In experiments on ZnGeP2 (chalcopyrite, I-42d), the smallest direct gap is 2.34 eV (298 K, at Gamma).
Q: What does M05 give for ZnGeP₂ [P4̄m2, tetragonal]?
A: The calculated minimum direct band gap is 1.830 eV.

Task: estimate the SOGGA result for MgBa₃O [Pm3̄m, cubic] (+2% (001) biaxial strain, out-of-plane dimension fixed).
Answer: calculated Eg 0.00 eV

Q: What does GW (G₀W₀@r2SCAN) give for GaHg₂AgTe₄ [I4̄2m, tetragonal] (lattice parameters set to AgCd₂GaTe₄ values)?
A: The calculated minimum direct band gap is 0.487 eV.

Task: estimate the PBEsol result for MoP₂ [Cmc2₁, orthorhombic] ((100) plane strained biaxially by +1%).
Answer: mean density of states in a window of roughly ±0.2 eV centred on EF 0.164 states/eV per atom, energy difference ΔE with respect to the unstrained lattice 3.695 meV/atom and mean in-plane stress σ∥ (positive = tensile) 4.065 GPa

Task: estimate the optB86b-vdW result for MnCoPtNi [Pmmm] (+0.75% biaxial strain in the (001) plane).
Answer: calculated Eg 0.00 eV

Q: What does PBEsol give for Ag2AlGaSSe3 [P1]?
A: The cell volume per atom is 23.2 Å³ per atom.

Task: estimate the sX-LDA result for Si₃GeTe₄I₄ [P1, triclinic] ((010) plane strained biaxially by -1.5%).
Answer: calculated minimum direct band gap 0.955 eV

Task: estimate the PBEsol result for K2NaIBr2 [Immm].
Answer: ΔEf -1.69 eV/atom

Task: estimate the WC result for double perovskite InNaRb₂F₆.
Answer: minimum optical phonon frequency ω_min at the Γ point (imaginary modes negative) -60.50 cm⁻¹

Q: What does B3LYP give for ZrSi₂C₃ [Imm2, orthorhombic] ((100) plane strained biaxially by -3.6%) (remark: doubtful)?
A: The calculated Eg is 1.43 eV.

Q: What does r2SCAN give for LaSeO₃Cl [P2₁/m, monoclinic]?
A: The ΔEf is -2.19 eV/atom.

Task: estimate the HSE06 result for Re₃WS₆Te₂ [P3m1, trigonal] (remark: doubtful: it includes the strain energy of another functional's geometry).
Answer: ΔEf -0.24 eV/atom

Task: estimate the SG4 result for LaCoNiGa5 [Imm2].
Answer: mean density of states in a window of roughly ±0.4 eV centred on EF 0.425 states/eV per atom

Q: What does TASK give for CuScGe [P6̄2m, hexagonal]?
A: The mean density of states in a window of roughly ±0.2 eV centred on EF is 0.128 states/eV per atom.

Q: What does PBEsol give for IrLi₄O₄ [C2/m, monoclinic] (remark: not the ground state)?
A: The maximum atom-resolved spin moment is 1.302 μ_B.

Q: What does r2SCAN+D3(BJ)-ATM give for LiNbO3-type TiZnO₃ [R3c, rhombohedral] (-4.5% strain along [0001], no Poisson relaxation)?
A: The energy difference ΔE with respect to the unstrained lattice is 19.02 meV/atom and the applied uniaxial stress (σ > 0 for tension) is -13.75 GPa.

Q: What does PBEsol give for stannite-type ZnCu₂SiS₄ (remark: doubtful)?
A: The low-frequency dielectric constant is 10.0.

Q: What does PBEsol give for Zn₄Au₄Y₂CaSr [C2/m, monoclinic]?
A: The ΔEf is -0.63 eV/atom.

Q: What does RPA@r2SCAN give for GeSnS2 [Amm2]?
A: The ΔEf is -0.38 eV/atom.

In the lab, ZnO (P63mc) shows a volume of 11.90 Å³/atom (298 K, diffraction).
Task: estimate the PBEsol result for h-BN-type ZnO [P63/mmc].
Answer: cell volume per atom 11.3 Å³ per atom

Q: What does PBEsol give for MgCd3ZnTe5 [R3m]?
A: The bulk modulus K is 41 GPa.

Q: What does SevenNet-0 (machine-learned potential) give for Al₃GaP₂Sb₂ [R3m, rhombohedral]?
A: The minimum optical phonon frequency ω_min at the Γ point (imaginary modes negative) is 29.05 cm⁻¹.

Task: estimate the MACE-MPA-0 (machine-learned potential) result for BaSr2La4O9 [R3].
Answer: elastic tensor component C44 11.95 GPa, highest zone-center phonon frequency of the computed cell 582.5 cm⁻¹, excess enthalpy over a mechanical mixture of R3 Ba₃La₄O₉ and R3 Sr₃La₄O₉ -0.232 meV/atom, VRH Poisson's ratio 0.380, longitudinal sound speed in the polycrystalline material 4.563 km/s and transverse sound velocity vt of the polycrystalline aggregate 2.007 km/s

Task: estimate the PBEsol result for CuAgZn [I4mm, tetragonal].
Answer: mean density of states in a window of roughly ±0.2 eV centred on EF 0.278 states/eV per atom, ⟨vF⟩ 11.12 10⁵ m/s, elastic tensor component C11 157.1 GPa, elastic tensor component C12 106.0 GPa, elastic tensor component C13 130.1 GPa and elastic tensor component C33 119.2 GPa